Calculated properties

PBEsol predicts that YLaCl6 (space group P-6) (+3% biaxial strain in the (0001) plane) has an average volume per atom of 25.0 Å3/atom. When unstrained SiSe2 (Ibam) is measured, the volume is 28.28 Å³/atom (diffraction). LDA gives orthorhombic silicon diselenide (space group Ibam) (+3% (100) biaxial strain) (remark: doubtful: it relaxed to a cell whose proportions differ from the given one's by over 8%) an average volume per atom of 26.4 Å3/atom. MACE-MPA-0 (machine-learned potential) gives Ag2Cu3NiSn2 (space group Pm) (+1% uniaxial deformation along [001]) an average volume per atom of 15.9 Å3/atom. LDA predicts that InBN2 (space group P-4m2) (+0.5% uniaxial deformation along [110]) has an average volume per atom of 9.8 Å3/atom.